| crystal | space group | lab value | method | result |
|---|---|---|---|---|
| K2N3 | Fdd2 | - | hybrid DFT (HSE06) | computed band gap E_g 0.0 eV |
| La3P | Pnma | - | r²SCAN+rVV10 | mean Bader effective charge Q_B of La 0.60 e; mean Bader effective charge Q_B of P -1.81 e |
| KRbTe2 | P-62m | - | r²SCAN+rVV10 | mean Bader effective charge Q_B of Rb 0.78 e; mean Bader effective charge Q_B of K 0.80 e; mean Bader effective charge Q_B of Te -0.79 e |
| MnSc3Te2Zr3 | P-62m | - | DFT (r2SCAN) | density of states at the Fermi level with spin-orbit coupling 0.64 per eV per atom |
| Gd2InO7Sb | Imma | Gd2InO7Sb (cubic pyrochlore, Fd-3m): band gap 2.9 eV (powder, UV-visible absorption) | hybrid DFT (HSE06) | computed band gap E_g 4.0 eV |
| CaIr2As2 | P3221 | - | DFT (r2SCAN) | occupation n_5d per Ir atom 8.0; occupied Ir 5d band centre relative to the VBM -3.24 eV; occupation n_4s per As atom 1.6; occupied As 4s band centre relative to the VBM -12.46 eV; occupation n_4p per As atom 3.7; occupied As 4p band centre relative to the VBM -4.68 eV |
| AlGeV6 | Pm-3 | - | DFT (r2SCAN) | slope of ln(magnetic moment) vs. ln(volume) 0.40; bulk modulus (K) 183 GPa |
| Ag3Cl8Na2 | C2/m | - | hybrid DFT (HSE06) | maximum absolute local magnetic moment on Ag (atomic-sphere integration) 0.43 μ_B; maximum absolute local magnetic moment on Cl (atomic-sphere integration) 0.24 μ_B |